Relaxed structures from a DFT study of interstitial Mo in InP (F-43m)

They can include metastable forms and reference structures, such as a clean host or a free molecule. Learned potentials proposed many of the starting structures, and made any amorphous part.

A periodic cell (In27MoP27, charge +3, net moment 3 μB), relaxed in HSE06 with forces of up to 0.13 eV/Å left:
55
Lattice="-8.8286 0 8.8286 0 8.8286 8.8286 -8.8286 8.8286 0" pbc="T T T"
In -2.916 2.937 0.031
In -0.081 0.092 0.074
In -5.887 5.892 0.192
In -2.867 0.093 2.863
In -0.044 2.928 2.895
In -5.874 2.951 2.964
In -8.803 5.878 2.965
In -2.958 5.867 2.964
In -5.894 8.8 2.961
P -4.415 4.405 4.425
P -7.347 7.335 4.423
P -10.281 10.3 4.454
In -5.888 0.184 5.884
In -8.808 2.953 5.896
In -2.956 2.952 5.883
In -11.579 5.889 5.882
In -5.882 5.876 5.89
In -0.186 5.892 5.888
In -8.808 8.799 5.879
In -2.955 8.801 5.898
In -5.885 11.572 5.886
P -7.35 4.408 7.355
P -4.414 7.336 7.355
P -10.273 7.375 7.393
P -13.212 10.307 7.388
P -7.377 10.252 7.387
P -10.318 13.204 7.384
In -5.892 2.953 8.81
In -8.811 5.87 8.814
In -2.959 5.879 8.812
In -11.757 8.834 8.844
In -5.87 8.8 8.816
In -8.824 11.759 8.83
P -10.302 4.443 10.298
P -13.205 7.375 10.329
P -7.391 7.38 10.277
P -16.147 10.298 10.314
P -10.301 10.31 10.297
P -4.446 10.303 10.287
P -13.22 13.205 10.28
P -7.374 13.2 10.326
P -10.295 16.135 10.304
In -5.884 5.896 11.583
In -8.847 8.841 11.754
In -11.77 11.76 11.771
P -10.321 7.378 13.21
P -13.213 10.253 13.219
P -7.387 10.309 13.212
P -10.272 13.201 13.22
P -16.106 13.268 13.324
P -13.257 16.122 13.277
Mo -14.725 14.779 14.703
P -13.32 13.287 16.104
P -10.315 10.306 16.152
P -16.152 16.121 16.171

A periodic cell (In27MoP27, net moment 4 μB), relaxed in HSE06 with forces of up to 0.13 eV/Å left:
55
Lattice="-8.8286 0 8.8286 0 8.8286 8.8286 -8.8286 8.8286 0" pbc="T T T"
In -0.043 0.055 0.029
In -5.906 5.901 0.074
In -2.927 0.048 2.912
In -5.887 2.941 2.948
In -8.832 5.889 2.944
In -2.942 5.882 2.948
In -5.897 8.823 2.934
P -4.417 4.41 4.418
P -7.36 7.352 4.415
P -10.291 10.313 4.418
In -5.891 0.043 5.891
In -8.829 2.941 5.891
In -2.944 2.944 5.886
In -11.697 5.896 5.872
In -5.888 5.887 5.887
In -0.047 5.899 5.902
In -8.841 8.824 5.878
In -2.93 8.818 5.896
In -5.883 11.622 5.887
P -7.356 4.41 7.36
P -4.412 7.349 7.362
P -10.291 7.358 7.371
P -13.238 10.303 7.366
P -7.378 10.257 7.381
P -10.303 13.231 7.366
In -5.89 2.943 8.832
In -11.8 2.997 8.811
In -8.829 5.882 8.834
In -11.778 8.824 8.827
In -5.878 8.818 8.843
In -8.828 11.769 8.829
In -11.77 14.713 8.83
P -10.308 4.418 10.297
P -13.234 7.356 10.313
P -7.362 7.352 10.301
P -16.188 10.315 10.316
P -10.297 10.287 10.301
P -4.422 10.318 10.286
P -13.234 13.231 10.297
P -7.368 13.229 10.314
P -10.305 16.179 10.304
In -5.873 5.894 11.725
In -8.832 2.985 11.774
In -8.824 8.822 11.778
In -11.771 11.767 11.771
P -10.301 7.353 13.241
P -13.218 10.255 13.222
P -7.364 10.3 13.243
P -10.29 13.227 13.233
P -13.198 16.207 13.226
P -16.137 13.199 13.289
Mo -14.719 14.693 14.73
P -13.301 13.242 16.125
P -10.324 10.322 16.184
P -16.218 16.218 16.243

A periodic cell (In27MoP27, charge -2, net moment 2 μB), relaxed in HSE06 with forces of up to 0.13 eV/Å left:
55
Lattice="-8.8286 0 8.8286 0 8.8286 8.8286 -8.8286 8.8286 0" pbc="T T T"
In -3.09 3.107 0.033
In -0.384 0.333 0.394
In -3.094 0.11 3.093
In -0.048 3.104 3.088
P -4.413 4.422 4.409
P -7.357 7.34 4.393
P -10.316 10.343 4.485
In -5.881 5.88 5.884
In -8.822 8.816 5.879
In -11.791 11.814 5.962
P -10.283 7.297 7.312
P -13.286 10.196 7.271
P -7.316 10.278 7.325
P -10.198 13.302 7.303
P -7.342 4.368 7.353
P -4.382 7.336 7.36
In -8.813 5.866 8.823
In -11.8 8.781 8.772
In -5.87 8.813 8.826
In -14.731 11.646 8.78
In -8.791 11.792 8.79
In -11.678 14.715 8.804
P -13.106 13.07 10.134
P -13.302 7.288 10.195
P -10.202 10.181 10.214
P -7.306 13.309 10.196
P -10.328 4.46 10.325
P -7.295 7.29 10.291
P -4.475 10.347 10.314
P -16.234 10.445 10.464
P -10.486 16.212 10.492
In -14.542 14.555 11.535
In -14.73 8.779 11.678
In -11.677 11.653 11.692
In -8.802 14.717 11.687
In -11.792 5.974 11.782
In -8.762 8.772 11.804
In -5.966 11.815 11.78
P -13.119 10.118 13.133
P -10.126 13.076 13.127
P -13.117 15.945 13.128
P -15.938 13.179 13.174
P -10.193 7.275 13.294
P -7.259 10.195 13.286
Mo -14.557 14.57 14.549
In -14.585 11.54 14.588
In -11.53 14.561 14.564
In -11.663 8.769 14.734
In -8.765 11.642 14.737
In -17.34 14.902 14.916
In -14.863 17.331 14.868
P -13.197 13.203 15.946
P -10.454 10.444 16.237
P -16.629 16.68 16.601
In -14.934 14.928 17.339

A periodic cell (In27MoP27, charge -4, net moment 2 μB), relaxed in HSE06:
55
Lattice="-8.8286 0 8.8286 0 8.8286 8.8286 -8.8286 8.8286 0" pbc="T T T"
In -5.669 5.603 0.095
In -2.794 0.176 2.792
In -2.802 5.878 3.107
P -4.418 4.357 4.443
P -7.377 7.363 4.361
P -10.235 10.402 4.369
In -5.92 5.879 5.855
In -8.903 8.817 5.866
In -3.131 9.009 5.896
In -11.793 11.676 5.901
In -9.013 14.822 6.468
P -7.44 10.38 7.226
P -7.338 4.343 7.336
P -10.273 7.244 7.346
P -4.478 7.378 7.337
P -13.165 10.148 7.388
P -10.463 13.075 7.554
In -5.902 9.01 8.669
In -14.74 11.605 8.782
In -11.884 3.39 8.854
In -8.75 5.856 8.883
In -3.078 5.865 8.858
In -11.671 8.73 8.913
In -8.867 11.606 8.929
P -7.185 7.429 10.099
P -16.306 10.252 10.219
P -4.384 10.407 10.199
P -10.315 16.155 10.212
P -13.22 13.065 10.27
P -7.335 13.114 10.348
P -13.154 7.23 10.374
P -10.129 4.412 10.477
P -10.114 10.001 10.508
In -5.646 5.98 11.595
In -14.734 8.82 11.625
In -11.698 11.594 11.744
In -8.812 14.7 11.693
In -5.893 11.642 11.841
In -17.244 11.984 12.028
In -8.55 8.298 12.106
P -7.677 5.841 12.984
P -12.953 16.271 13.043
P -13.404 10.368 13.168
P -10.239 13.168 13.156
P -7.272 10.141 13.364
P -10.43 7.375 13.606
In -15.352 11.942 14.133
In -11.743 14.664 14.615
In -8.828 11.689 14.697
In -14.532 17.432 14.702
Mo -15.17 14.635 14.995
P -13.417 13.076 15.704
P -10.492 10.495 16.212
P -15.929 16.31 16.594
In -8.997 8.869 17.473

A periodic cell (In27MoP27, charge +6), relaxed in HSE06:
55
Lattice="-8.8286 0 8.8286 0 8.8286 8.8286 -8.8286 8.8286 0" pbc="T T T"
In -0.115 0.102 0.119
In -2.791 2.777 0.122
In -5.879 5.919 0.27
In -2.79 0.107 2.8
In -0.117 2.775 2.801
In -5.853 2.958 2.959
In -2.96 5.839 2.964
In -8.774 5.871 2.974
In -5.882 8.766 2.981
P -4.405 4.393 4.415
P -7.327 7.312 4.427
P -10.276 10.262 4.479
In -5.876 0.271 5.87
In -8.787 2.958 5.888
In -2.955 2.956 5.864
In -5.87 5.848 5.877
In -11.475 5.921 5.871
In -0.268 5.917 5.872
In -8.769 8.768 5.875
In -2.975 8.77 5.884
In -5.884 11.481 5.872
P -7.336 4.395 7.34
P -4.417 7.315 7.332
P -10.247 7.394 7.418
P -13.181 10.315 7.396
P -7.386 10.254 7.395
P -10.308 13.193 7.376
In -5.888 2.956 8.79
In -8.783 5.842 8.786
In -2.968 5.874 8.78
In -5.861 8.773 8.775
In -11.736 8.852 8.849
In -8.824 11.765 8.827
P -7.415 7.401 10.245
P -10.283 4.442 10.291
P -13.164 7.39 10.335
P -16.101 10.261 10.298
P -10.297 10.331 10.291
P -4.463 10.265 10.284
P -13.207 13.194 10.266
P -7.369 13.189 10.316
P -10.281 16.082 10.291
In -5.879 5.921 11.477
In -8.85 8.858 11.729
In -11.763 11.768 11.76
P -10.331 7.396 13.163
P -13.192 10.252 13.195
P -7.395 10.32 13.177
P -10.264 13.19 13.206
P -16.038 13.362 13.368
P -13.35 16.05 13.355
Mo -14.7 14.689 14.706
P -13.368 13.364 16.036
P -10.29 10.263 16.105
P -16.053 16.052 16.055

A periodic cell (In27MoP27, charge -3, net moment 1 μB), relaxed in HSE06 with forces of up to 0.14 eV/Å left:
55
Lattice="-8.8286 0 8.8286 0 8.8286 8.8286 -8.8286 8.8286 0" pbc="T T T"
In -2.765 0.206 2.786
P -4.4 4.387 4.437
P -7.352 7.362 4.378
P -10.215 10.393 4.399
In -5.905 5.878 5.873
In -8.879 8.806 5.883
In -11.81 11.672 5.891
In -9.045 14.78 6.449
P -7.404 10.323 7.274
P -7.334 4.377 7.373
P -10.237 7.259 7.389
P -4.465 7.382 7.352
P -13.217 10.149 7.351
P -10.503 13.084 7.558
In -11.885 3.301 8.814
In -5.932 8.921 8.768
In -14.715 11.638 8.789
In -3.072 5.887 8.883
In -11.722 8.728 8.863
In -8.84 11.657 8.879
In -5.741 14.467 8.866
In -8.752 5.851 8.951
P -16.238 10.238 10.236
P -4.395 10.395 10.206
P -10.289 16.172 10.218
P -13.163 7.21 10.337
P -7.204 7.365 10.301
P -13.234 13.114 10.296
P -7.342 13.141 10.336
P -10.16 4.332 10.438
P -10.214 10.114 10.409
In -14.69 8.794 11.651
In -8.799 14.719 11.711
In -11.723 11.671 11.768
In -5.87 11.694 11.823
In -14.419 14.771 11.796
In -11.615 5.856 11.879
In -8.722 8.603 11.941
In -17.251 11.901 12.015
P -7.734 5.571 13.003
P -12.914 16.341 13.089
P -13.365 10.353 13.184
P -10.236 13.207 13.179
P -7.298 10.208 13.323
P -10.334 7.362 13.506
In -15.305 11.85 14.168
In -11.714 14.716 14.645
In -14.609 17.443 14.637
In -11.903 8.956 14.705
In -8.817 11.739 14.715
Mo -15.228 14.536 14.867
P -13.381 13.135 15.741
P -10.443 10.449 16.186
P -16.005 16.271 16.45
In -8.944 8.891 17.53

A periodic cell (In27MoP27, charge -1, net moment 1 μB), relaxed in HSE06 with forces of up to 0.13 eV/Å left:
55
Lattice="-8.8286 0 8.8286 0 8.8286 8.8286 -8.8286 8.8286 0" pbc="T T T"
In -3.074 3.113 0.048
In -0.379 0.325 0.407
In -3.108 0.144 3.08
In -0.07 3.131 3.072
P -4.409 4.418 4.409
P -7.353 7.331 4.394
P -10.31 10.35 4.475
In -5.876 5.874 5.883
In -8.82 8.811 5.864
In -11.791 11.81 5.954
P -7.336 4.364 7.35
P -10.289 7.297 7.299
P -13.282 10.186 7.271
P -7.311 10.269 7.314
P -10.187 13.287 7.303
P -4.375 7.326 7.359
In -8.802 5.873 8.802
In -11.793 8.781 8.775
In -5.866 8.799 8.815
In -14.735 11.637 8.774
In -8.785 11.777 8.79
In -11.664 14.713 8.796
P -13.084 13.045 10.114
P -13.296 7.306 10.211
P -10.194 10.174 10.216
P -7.315 13.294 10.207
P -10.331 4.492 10.311
P -7.29 7.284 10.288
P -4.489 10.36 10.292
P -16.237 10.456 10.475
P -10.5 16.209 10.511
In -14.507 14.543 11.493
In -14.741 8.785 11.689
In -11.67 11.644 11.693
In -8.803 14.715 11.695
In -11.796 5.978 11.792
In -8.757 8.766 11.802
In -5.961 11.812 11.791
P -13.118 10.121 13.141
P -10.132 13.07 13.136
P -13.162 15.953 13.122
P -15.929 13.209 13.17
P -10.195 7.284 13.298
P -7.263 10.188 13.291
In -11.527 14.602 14.512
In -14.6 11.528 14.566
Mo -14.539 14.557 14.55
In -11.665 8.77 14.748
In -8.764 11.641 14.747
In -17.365 14.905 14.92
In -14.888 17.347 14.899
P -13.235 13.234 15.961
P -10.449 10.44 16.25
P -16.621 16.639 16.619
In -14.925 14.921 17.396

A periodic cell (In27MoP27, charge +5, net moment 1 μB), relaxed in HSE06 with forces of up to 0.11 eV/Å left:
55
Lattice="-8.8286 0 8.8286 0 8.8286 8.8286 -8.8286 8.8286 0" pbc="T T T"
In -0.123 0.132 0.117
In -2.855 2.866 0.098
In -5.905 5.911 0.266
In -2.819 0.13 2.825
In -0.097 2.837 2.851
In -5.877 2.962 2.984
In -8.793 5.885 2.978
In -2.971 5.869 2.98
In -5.891 8.784 2.977
P -4.418 4.41 4.427
P -7.343 7.332 4.429
P -10.289 10.288 4.49
In -5.89 0.239 5.889
In -8.795 2.967 5.894
In -2.974 2.967 5.885
In -11.525 5.911 5.862
In -5.883 5.873 5.886
In -0.242 5.921 5.904
In -8.791 8.782 5.884
In -2.976 8.79 5.894
In -5.879 11.507 5.882
P -7.346 4.412 7.35
P -4.422 7.333 7.346
P -10.275 7.387 7.405
P -13.203 10.319 7.4
P -7.39 10.256 7.394
P -10.317 13.2 7.39
In -5.891 2.966 8.795
In -8.796 5.867 8.797
In -2.971 5.887 8.794
In -5.873 8.791 8.793
In -11.755 8.851 8.849
In -8.827 11.764 8.836
P -10.291 4.466 10.311
P -13.189 7.391 10.337
P -7.406 7.401 10.262
P -16.117 10.29 10.31
P -10.301 10.318 10.297
P -4.475 10.296 10.294
P -13.209 13.2 10.266
P -7.385 13.19 10.341
P -10.295 16.116 10.303
In -5.873 5.915 11.508
In -8.847 8.857 11.748
In -11.769 11.765 11.761
P -10.323 7.398 13.197
P -13.202 10.253 13.2
P -7.398 10.319 13.204
P -10.272 13.196 13.21
P -16.067 13.335 13.341
P -13.347 16.073 13.339
Mo -14.709 14.675 14.711
P -10.316 10.303 16.124
P -13.359 13.318 16.081
P -16.068 16.068 16.103

A periodic cell (In27MoP27, charge +4), relaxed in HSE06:
55
Lattice="-8.8286 0 8.8286 0 8.8286 8.8286 -8.8286 8.8286 0" pbc="T T T"
In -2.91 2.95 0.045
In -0.087 0.142 0.079
In -5.919 5.914 0.237
In -2.859 0.137 2.854
In -0.051 2.934 2.89
In -5.869 2.947 2.98
In -8.809 5.901 2.958
In -2.96 5.859 2.971
In -5.903 8.802 2.958
P -4.42 4.411 4.428
P -7.348 7.34 4.422
P -10.28 10.314 4.456
In -5.89 0.155 5.887
In -2.972 2.949 5.876
In -8.798 2.951 5.902
In -11.539 5.91 5.852
In -5.883 5.884 5.887
In -0.219 5.913 5.916
In -8.811 8.801 5.868
In -2.953 8.804 5.907
In -5.883 11.524 5.882
P -7.346 4.415 7.348
P -4.417 7.342 7.352
P -10.269 7.378 7.396
P -13.22 10.296 7.383
P -7.385 10.253 7.393
P -10.329 13.195 7.388
In -5.899 2.953 8.797
In -8.807 5.859 8.811
In -2.956 5.901 8.811
In -11.76 8.836 8.839
In -5.862 8.802 8.816
In -8.83 11.76 8.834
P -10.3 4.452 10.303
P -13.199 7.378 10.333
P -7.395 7.383 10.273
P -16.144 10.315 10.318
P -10.301 10.302 10.297
P -4.452 10.317 10.285
P -13.211 13.198 10.266
P -7.383 13.189 10.339
P -10.295 16.163 10.299
In -5.859 5.913 11.546
In -8.843 8.842 11.757
In -11.765 11.763 11.763
P -10.323 7.382 13.208
P -13.203 10.253 13.208
P -7.383 10.297 13.221
P -10.261 13.194 13.21
P -13.293 16.036 13.31
P -16.064 13.295 13.363
Mo -14.709 14.674 14.716
P -13.354 13.306 16.069
P -16.118 16.035 16.141
P -10.323 10.325 16.15

A periodic cell (In27MoP27, charge +4, net moment 2 μB), relaxed in HSE06 with forces of up to 0.14 eV/Å left:
55
Lattice="-8.8286 0 8.8286 0 8.8286 8.8286 -8.8286 8.8286 0" pbc="T T T"
In -0.109 0.098 0.106
In -5.878 5.856 0.229
In -2.853 0.11 2.832
In -0.046 2.834 2.879
In -5.873 2.955 2.973
In -8.801 5.874 2.99
In -2.957 5.866 2.977
In -5.884 8.78 2.977
P -4.414 4.404 4.426
P -7.348 7.334 4.432
P -10.293 10.281 4.466
In -5.873 0.219 5.886
In -8.796 2.949 5.892
In -2.956 2.966 5.884
In -11.559 5.882 5.877
In -5.883 5.871 5.888
In -0.226 5.913 5.87
In -8.811 8.781 5.888
In -2.987 8.823 5.893
In -5.877 11.58 5.916
P -4.423 7.344 7.344
P -7.347 4.402 7.351
P -10.274 7.364 7.404
P -13.193 10.317 7.396
P -7.406 10.269 7.373
P -10.313 13.218 7.385
In -5.883 2.961 8.8
In -8.794 5.868 8.805
In -2.975 5.883 8.794
In -11.756 8.824 8.849
In -5.873 8.823 8.781
In -8.836 11.761 8.84
In -11.678 2.93 8.896
P -7.392 7.413 10.245
P -10.255 4.45 10.337
P -13.198 7.367 10.338
P -16.121 10.272 10.3
P -10.308 10.306 10.297
P -4.446 10.325 10.267
P -13.218 13.212 10.278
P -7.391 13.193 10.347
P -10.302 16.117 10.311
In -5.894 5.915 11.537
In -8.845 8.843 11.747
In -11.769 11.761 11.765
P -10.346 7.414 13.205
P -13.236 10.279 13.21
P -7.385 10.305 13.206
P -10.27 13.186 13.225
P -16.135 13.365 13.295
P -13.295 16.087 13.323
Mo -14.733 14.725 14.701
P -10.311 10.304 16.149
P -13.339 13.277 16.119
P -16.084 16.086 16.126

A periodic cell (In27MoP27, charge +3, net moment 1 μB), relaxed in HSE06 with forces of up to 0.13 eV/Å left:
55
Lattice="-8.8286 0 8.8286 0 8.8286 8.8286 -8.8286 8.8286 0" pbc="T T T"
In -0.076 0.111 0.075
In -5.91 5.887 0.208
In -2.875 0.109 2.858
In -0.037 2.932 2.898
In -5.879 2.944 2.979
In -8.814 5.887 2.964
In -2.96 5.868 2.971
In -5.892 8.802 2.961
P -4.421 4.408 4.428
P -7.352 7.342 4.42
P -10.285 10.304 4.448
In -5.886 0.148 5.886
In -8.803 2.948 5.897
In -2.963 2.948 5.879
In -11.572 5.9 5.857
In -5.883 5.887 5.887
In -0.192 5.906 5.912
In -8.814 8.803 5.876
In -2.955 8.809 5.899
In -5.886 11.571 5.886
P -7.345 4.41 7.348
P -4.413 7.342 7.354
P -10.273 7.37 7.389
P -13.216 10.295 7.379
P -7.383 10.257 7.385
P -10.325 13.198 7.383
In -5.885 2.951 8.797
In -8.805 5.869 8.808
In -2.952 5.888 8.809
In -11.762 8.826 8.839
In -5.872 8.804 8.812
In -8.83 11.758 8.834
In -11.742 2.956 8.863
P -10.295 4.452 10.306
P -13.21 7.369 10.33
P -7.384 7.376 10.274
P -16.14 10.308 10.314
P -10.301 10.294 10.298
P -4.451 10.318 10.28
P -13.21 13.201 10.265
P -7.385 13.191 10.345
P -10.296 16.152 10.302
In -5.861 5.897 11.573
In -8.839 8.833 11.758
In -11.766 11.76 11.766
P -10.322 7.378 13.216
P -13.213 10.26 13.217
P -7.382 10.294 13.226
P -10.264 13.193 13.219
P -16.095 13.297 13.33
P -13.255 16.091 13.278
Mo -14.718 14.741 14.71
P -13.338 13.298 16.098
P -10.318 10.315 16.156
P -16.147 16.087 16.174

A periodic cell (In27MoP27, charge +3, net moment 3 μB), relaxed in DD-RSH-CAM:
55
Lattice="-8.8286 0 8.8286 0 8.8286 8.8286 -8.8286 8.8286 0" pbc="T T T"
In -2.916 2.938 0.03
In -0.074 0.087 0.067
In -5.885 5.89 0.194
In -2.874 0.087 2.869
In -0.042 2.928 2.896
In -5.871 2.952 2.963
In -8.805 5.88 2.964
In -2.959 5.865 2.965
In -5.895 8.803 2.964
P -4.416 4.406 4.425
P -7.348 7.336 4.423
P -10.282 10.301 4.447
In -5.886 0.184 5.884
In -8.81 2.953 5.898
In -2.956 2.952 5.879
In -11.578 5.888 5.886
In -5.882 5.877 5.888
In -0.19 5.89 5.886
In -8.806 8.802 5.877
In -2.958 8.804 5.9
In -5.883 11.581 5.887
P -7.348 4.408 7.353
P -4.415 7.336 7.355
P -10.266 7.378 7.393
P -13.212 10.313 7.388
P -7.378 10.257 7.387
P -10.321 13.204 7.384
In -5.894 2.953 8.812
In -8.809 5.866 8.812
In -2.959 5.881 8.812
In -11.759 8.831 8.841
In -5.869 8.803 8.812
In -8.825 11.759 8.832
P -10.302 4.44 10.298
P -13.205 7.378 10.335
P -7.39 7.382 10.27
P -16.153 10.299 10.315
P -10.301 10.303 10.299
P -4.44 10.305 10.286
P -13.218 13.204 10.277
P -7.376 13.202 10.33
P -10.295 16.142 10.303
In -5.885 5.893 11.578
In -8.842 8.837 11.758
In -11.769 11.76 11.771
P -10.327 7.381 13.21
P -13.213 10.258 13.219
P -7.386 10.315 13.214
P -10.27 13.202 13.22
P -16.112 13.27 13.317
P -13.265 16.109 13.283
Mo -14.725 14.765 14.703
P -13.31 13.285 16.116
P -10.315 10.306 16.158
P -16.145 16.109 16.162

A periodic cell (In27MoP27, charge +2, net moment 4 μB), relaxed in DD-RSH-CAM:
55
Lattice="-8.8286 0 8.8286 0 8.8286 8.8286 -8.8286 8.8286 0" pbc="T T T"
In -5.885 5.879 0.128
In -2.884 0.085 2.886
In -5.869 2.943 2.939
In -2.937 5.843 2.939
In -8.812 5.879 2.94
In -5.88 8.787 2.942
P -4.407 4.393 4.41
P -7.342 7.326 4.409
P -10.266 10.297 4.434
In -5.873 0.161 5.874
In -8.809 2.943 5.882
In -2.938 2.942 5.871
In -11.624 5.879 5.867
In -5.873 5.866 5.877
In -0.125 5.881 5.887
In -8.81 8.788 5.869
In -2.935 8.787 5.884
In -5.872 11.582 5.877
P -7.338 4.392 7.344
P -4.402 7.326 7.346
P -10.265 7.347 7.375
P -7.37 10.238 7.373
P -13.2 10.301 7.378
P -10.305 13.203 7.372
In -5.877 2.942 8.813
In -8.81 5.845 8.812
In -2.935 5.879 8.813
In -11.751 8.806 8.828
In -5.865 8.789 8.811
In -8.817 11.744 8.819
In -8.86 0.084 8.866
P -10.287 4.395 10.289
P -13.203 7.345 10.314
P -7.372 7.349 10.267
P -16.142 10.295 10.312
P -10.287 10.28 10.289
P -4.43 10.296 10.271
P -13.204 13.202 10.274
P -7.37 13.203 10.309
P -10.286 16.167 10.291
In -5.859 5.885 11.62
In -8.821 2.931 11.753
In -8.826 8.809 11.751
In -11.757 11.742 11.761
P -10.308 7.347 13.205
P -13.203 10.238 13.209
P -7.375 10.303 13.203
P -10.27 13.202 13.211
P -13.219 16.154 13.226
P -16.118 13.225 13.285
Mo -14.706 14.809 14.699
P -10.305 10.295 16.148
P -13.283 13.229 16.124
P -16.18 16.153 16.186
In -11.755 11.758 17.652

A periodic cell (In27MoP27, charge +1, net moment 5 μB), relaxed in DD-RSH-CAM with forces of up to 0.11 eV/Å left:
55
Lattice="-8.8286 0 8.8286 0 8.8286 8.8286 -8.8286 8.8286 0" pbc="T T T"
In -0.025 0.03 0.025
In -2.91 2.912 0.012
In -5.883 5.877 0.089
In -2.896 0.03 2.898
In -5.869 2.933 2.936
In -0.016 2.908 2.912
In -8.811 5.873 2.938
In -2.935 5.861 2.938
In -5.88 8.804 2.94
P -4.401 4.392 4.407
P -7.342 7.33 4.408
P -10.281 10.281 4.425
In -5.872 0.111 5.878
In -8.816 2.936 5.883
In -11.662 5.877 5.865
In -5.873 5.865 5.876
In -0.085 5.877 5.882
In -8.807 8.805 5.873
In -2.937 8.804 5.88
In -5.872 11.665 5.87
In -11.761 11.763 5.874
P -7.343 4.395 7.349
P -4.401 7.33 7.347
P -10.272 7.351 7.363
P -13.208 10.3 7.372
P -7.352 10.266 7.358
P -10.294 13.208 7.362
In -8.812 5.863 8.815
In -11.755 8.811 8.823
In -5.865 8.806 8.81
In -8.814 11.749 8.819
In -14.709 11.762 8.819
In -11.76 14.701 8.812
P -10.288 4.405 10.291
P -13.214 7.35 10.309
P -7.358 7.352 10.273
P -16.16 10.283 10.299
P -10.287 10.281 10.291
P -4.416 10.285 10.285
P -13.213 13.209 10.277
P -7.358 13.208 10.304
P -10.287 16.151 10.292
In -5.863 5.876 11.66
In -8.819 8.814 11.756
In -11.758 11.751 11.76
P -10.301 7.352 13.217
P -13.216 10.262 13.219
P -7.367 10.301 13.214
P -16.176 13.222 13.225
P -10.275 13.209 13.218
P -13.214 16.2 13.216
Mo -14.702 14.732 14.704
P -10.295 10.284 16.161
P -13.229 13.224 16.179
P -16.189 16.2 16.194

A periodic cell (In27MoP27, net moment 4 μB), relaxed in DD-RSH-CAM with forces of up to 0.16 eV/Å left:
55
Lattice="-8.8286 0 8.8286 0 8.8286 8.8286 -8.8286 8.8286 0" pbc="T T T"
In -0.042 0.054 0.029
In -5.904 5.901 0.079
In -2.928 0.047 2.912
In -5.886 2.941 2.948
In -8.832 5.889 2.944
In -2.943 5.881 2.948
In -5.898 8.823 2.934
P -4.417 4.41 4.419
P -7.36 7.352 4.415
P -10.29 10.314 4.417
In -5.892 0.046 5.891
In -8.829 2.941 5.892
In -2.944 2.943 5.885
In -11.693 5.897 5.874
In -5.888 5.888 5.887
In -0.05 5.901 5.899
In -8.841 8.823 5.877
In -2.93 8.818 5.897
In -5.882 11.617 5.888
P -7.356 4.41 7.359
P -4.412 7.349 7.362
P -10.289 7.36 7.372
P -13.238 10.304 7.366
P -7.379 10.255 7.383
P -10.303 13.231 7.365
In -5.89 2.943 8.832
In -11.801 2.996 8.811
In -8.829 5.88 8.834
In -11.777 8.824 8.828
In -5.877 8.817 8.843
In -8.828 11.769 8.83
In -11.77 14.713 8.829
P -10.309 4.418 10.297
P -13.232 7.358 10.315
P -7.364 7.353 10.298
P -16.188 10.315 10.316
P -10.297 10.286 10.301
P -4.422 10.319 10.285
P -13.234 13.231 10.297
P -7.369 13.229 10.315
P -10.305 16.179 10.304
In -5.875 5.896 11.722
In -8.832 2.985 11.773
In -8.825 8.822 11.777
In -11.77 11.766 11.77
P -10.304 7.354 13.238
P -13.217 10.254 13.221
P -7.365 10.302 13.241
P -10.289 13.226 13.233
P -13.199 16.207 13.227
P -16.137 13.2 13.29
Mo -14.718 14.691 14.731
P -13.3 13.243 16.125
P -10.324 10.323 16.185
P -16.217 16.217 16.241

A periodic cell (In27MoP27, charge -2, net moment 2 μB), relaxed in DD-RSH-CAM with forces of up to 0.10 eV/Å left:
55
Lattice="-8.8286 0 8.8286 0 8.8286 8.8286 -8.8286 8.8286 0" pbc="T T T"
In -3.094 3.112 0.037
In -0.392 0.34 0.402
In -3.099 0.117 3.097
In -0.053 3.108 3.091
P -4.411 4.421 4.407
P -7.357 7.34 4.392
P -10.315 10.344 4.489
In -5.88 5.879 5.883
In -8.822 8.814 5.881
In -11.792 11.816 5.963
P -10.285 7.297 7.314
P -13.287 10.194 7.264
P -7.317 10.28 7.326
P -10.194 13.306 7.298
P -7.342 4.369 7.352
P -4.382 7.337 7.36
In -8.813 5.867 8.823
In -11.803 8.781 8.772
In -5.871 8.812 8.826
In -14.733 11.64 8.776
In -8.792 11.795 8.79
In -11.675 14.715 8.802
P -13.104 13.065 10.126
P -13.304 7.283 10.191
P -10.201 10.179 10.214
P -7.301 13.313 10.191
P -10.329 4.463 10.325
P -7.296 7.291 10.294
P -4.479 10.349 10.312
P -16.235 10.45 10.469
P -10.493 16.212 10.5
In -14.54 14.552 11.531
In -14.731 8.776 11.675
In -11.676 11.652 11.692
In -8.8 14.716 11.685
In -11.794 5.976 11.783
In -8.762 8.772 11.807
In -5.968 11.818 11.78
P -13.116 10.111 13.131
P -10.118 13.071 13.126
P -13.121 15.949 13.132
P -15.941 13.182 13.178
P -10.19 7.269 13.295
P -7.252 10.193 13.286
Mo -14.55 14.562 14.541
In -14.583 11.536 14.587
In -11.527 14.557 14.563
In -11.658 8.766 14.735
In -8.761 11.635 14.739
In -17.335 14.901 14.914
In -14.86 17.328 14.865
P -13.202 13.206 15.951
P -10.46 10.449 16.238
P -16.631 16.687 16.602
In -14.933 14.927 17.334
